Simulation summary

Cu₂InGaO₄ in No. 12 / GGA-PBEsol / lowest optical phonon at the zone centre (negative if imaginary): 94.22 cm⁻¹
Ca₂AuCuP₂ in No. 187, +1% biaxial strain in the (10-10) plane, other dimensions held / GGA-PBEsol / lowest optical phonon at the zone centre (negative if imaginary): 70.65 cm⁻¹
YScGa₂N₄ in No. 99, on the lattice of YScIn2N4 / HSE / computed band gap: 1.19 eV
GaAlB₂N₄ in No. 38, -1.6% biaxial strain in the (001) plane / GGA-PBEsol / volume: 8.0 Å³ per atom
Sr₂NiAuP₂ in No. 187 / GGA-PBEsol / density of states within about 0.2 eV of the Fermi level: 0.419 states/eV per atom / shear modulus (Hill average): 40.36 GPa / Young's modulus (Hill average): 103.5 GPa / elastic constant C11: 162.1 GPa / elastic constant C12: 80.11 GPa / elastic constant C13: 38.72 GPa
CaTiF₆ (calcium hexafluorotitanate) in No. 225 / r2SCAN+D3(BJ) / computed band gap: 5.41 eV
Nb₃Ir₂NiZnAl₂ in No. 38 / MACE-MPA-0 (machine-learned potential) / bulk modulus: 176 GPa
SrCoO₆Cl in No. 149 / PET-OMat-S (machine-learned potential) / shear modulus (Hill average): 50.74 GPa / Young's modulus (Hill average): 132.2 GPa / elastic constant C11: 237.8 GPa / elastic constant C12: 96.98 GPa / elastic constant C13: 53.88 GPa / elastic constant C33: 154.8 GPa
K₃NaTe₄O₁₀ in No. 6 / DSH / computed smallest direct gap: 5.339 eV
Ni3Sn-type Ni₃In / PBEsol+DMFT / largest lasting moment of a d shell in the paramagnet: 0.184 μB / largest instantaneous moment of a d shell: 1.003 μB / mass enhancement of the quasiparticles: 1.869
CdHgZn₂Te₄ in No. 38 / r²SCAN / electron effective mass: 0.07 electron masses
VMoPd in No. 129 / r²SCAN / lattice constant a: 3.117 Å / lattice constant c: 9.015 Å / density: 9.602 g/cm³ / mean distance to the nearest neighbour: 2.614 Å
Mg2GeO4 in Cmc21, on the lattice of Mg2SiO4 / GGA-PBEsol / computed smallest direct gap: 4.006 eV; vs experiment: Mg2GeO4 (spinel, Fd-3m): optical gap = 5.1 eV (film, spectroscopic ellipsometry)
SiC (silicon carbide) in No. 24, -0.5% biaxial strain in the (001) plane / GGA-PBEsol / lowest optical phonon at the zone centre (negative if imaginary): 223.8 cm⁻¹
YCu5Te in P4/mmm / HSE / volume: 18.2 Å³ per atom
Pt₃TeS₂Se₃ in No. 8, -1% uniaxial strain along [010] / rVV10 / volume: 21.8 Å³ per atom
SrFeRhP₂ in No. 119 / MACE-MPA-0 (machine-learned potential) / lowest optical phonon at the zone centre (negative if imaginary): 102.6 cm⁻¹
Ba2RhVO6 in Fm-3m / PET-OMAD-S (machine-learned potential) / bulk modulus: 177 GPa
CsAuC₂ in No. 123 / r²SCAN (remark: without LO-TO splitting) / highest zone-center phonon: 2020 cm⁻¹; vs experiment: highest zone-centre phonon = 1993 cm⁻¹ (powder, Raman)
CaMg₂P₂O₈ in No. 147 / WC / formation energy: -2.78 eV per atom
FrGaO₂ in No. 122 / r²SCAN / bulk modulus: 75 GPa
SnSi2Ge3 in I-4m2 / GGA-PBEsol / formation energy: 0.07 eV per atom
Mg₅HgO₆ in No. 12 / HSE / elastic Debye temperature: 589.6 K
WIr₂In in No. 123 / GGA-PBEsol / elastic Debye temperature: 337.4 K
YScLu₄Ta₂O₁₄ in No. 12 / r²SCAN / hole mass (harmonic mean over directions): 1.708 m_e / highest zone-centre vibration of the computed cell: 910.3 cm⁻¹
TiMo5Ge2 in P-4m2 / r²SCAN / formation energy: -0.30 eV per atom
La₃ZnIn₂ in No. 123 / r2SCAN+D3(BJ)+SOC / density of states within about 0.4 eV of the Fermi level: 0.752 states/eV per atom
Ca6SnS8 in Fm-3m / PBEsol+D3 / computed band gap: 1.13 eV
VC2 in P6/mmm, on the lattice of VB2 / HSE (remark: doubtful; without LO-TO splitting) / highest zone-center phonon: 508 cm⁻¹
Zn₃WN₄ in No. 121 / r²SCAN / lattice constant a: 4.623 Å / lattice constant c: 9.129 Å / density: 7.420 g/cm³ / mean distance to the nearest neighbour: 1.937 Å
Hg₂GeTe₄ in No. 82, +3.38% shear strain between [001] and [100] / MACE-MPA-0+D3(BJ) (machine-learned potential) / lowest optical phonon at the zone centre (negative if imaginary): 31.22 cm⁻¹
IrO2 in P42/mnm / TPSS / density of states within about 0.4 eV of the Fermi level: 0.471 states/eV per atom